Cd2GeO4 [#121] was studied in DFT-r2SCAN, where its average volume per atom equals 16.2 Å3/atom. When Cd2GeO4 (Pnma) is measured, the volume is 13.54 Å³/atom (diffraction). Within DFT-PBEsol, Mn2GaSi [#123] is found to have an average volume per atom of 11.9 Å3/atom. Cu (+1% uniaxial strain parallel to [110]) was studied in optB86b-vdW, where its average volume per atom equals 11.7 Å3/atom. As measured, unstrained Cu (Fm-3m) has a volume of 11.81 Å³/atom (diffraction). In2Se5S [#1] (+2% uniaxial strain parallel to [001]) was studied in PET-OMAD-S+D3(BJ) (machine-learned potential), where its average volume per atom equals 25.2 Å3/atom. TbFCl2 [#15] was studied in DFT-HSE06, where its average volume per atom equals 21.2 Å3/atom. Within PET-OMat-S (machine-learned potential), Pb3SSe2 [#15] is found to have an average volume per atom of 29.0 Å3/atom. Within WC, CsZnP [P63/mmc] is found to have an average volume per atom of 27.4 Å3/atom. Within DFT-HSE06, Co2Zn2Si [#164] is found to have an average volume per atom of 12.7 Å3/atom. HfZrTiTe3S3 [#1] was studied in SCAN+rVV10, where its average volume per atom equals 26.3 Å3/atom. Within MACE-MPA-0 (machine-learned potential), V3CrB8 [#191] is found to have an average volume per atom of 7.7 Å3/atom. Within MACE-MPA-0+D3(BJ) (machine-learned potential), AlAs (under biaxial strain of -1% in the (111) plane) is found to have an average volume per atom of 22.5 Å3/atom. In the lab, unstrained AlAs (F-43m) shows a volume of 22.67 Å³/atom (diffraction). Ga3Al2PSb4 [#160] was studied in DFT-r2SCAN, where its average volume per atom equals 27.4 Å3/atom. Within r2SCAN+rVV10, Co2HfSi2 [I4/mmm] (+0.75% biaxial strain in the (100) plane) is found to have an average volume per atom of 13.1 Å3/atom. Within LAK, ScIrGa [#187] is found to have an average volume per atom of 17.3 Å3/atom. Within r2SCAN+rVV10, Ge2TeSe4S2 [#5] (-2% uniaxial strain parallel to [010]) is found to have an average volume per atom of 23.8 Å3/atom. Within rVV10, CS14 [#166] (under 6 GPa) is found to have an average volume per atom of 20.4 Å3/atom. In experiments on CS14 (R-3m) at ambient pressure, the volume is 25.30 Å³/atom (diffraction). MgZnSe2 [#115] (under 6 GPa) was studied in LAK, where its average volume per atom equals 23.0 Å3/atom. Within DFT-HSE06, WGe5C6 [#21] (under 3 GPa) is found to have an average volume per atom of 12.1 Å3/atom. Within DFT (LDA), TlInF2 [Imma] is found to have an average volume per atom of 18.1 Å3/atom. Within GFN1-xTB (tight binding), 2H-WS2 [P63/mmc] (-0.75% biaxial strain in the (0001) plane) (remark: doubtful: it relaxed to a cell whose proportions differ from the given one's by over 8%) is found to have an average volume per atom of 16.9 Å3/atom. As measured, unstrained WS2 (P63/mmc) has a volume of 17.68 Å³/atom (diffraction). Within vdW-DF3-opt1, KRbSiF2Cl4 [#8] is found to have an average volume per atom of 22.3 Å3/atom. Within GFN1-xTB (tight binding), Sn5Ge2Si3 [#44] (under biaxial strain of -0.8% in the (100) plane) is found to have an average volume per atom of 27.5 Å3/atom. V2MoO8 [#35] (under biaxial strain of -2% in the (001) plane) was studied in DFT-r2SCAN (remark: doubtful: two programs disagree under PBEsol), where its average volume per atom equals 13.3 Å3/atom. In the lab, unstrained V2MoO8 (Cmm2) shows a volume of 13.18 Å³/atom (diffraction). Within DFT-PBEsol, Sc3CuAl3Si2 [#189] is found to have an average volume per atom of 16.4 Å3/atom.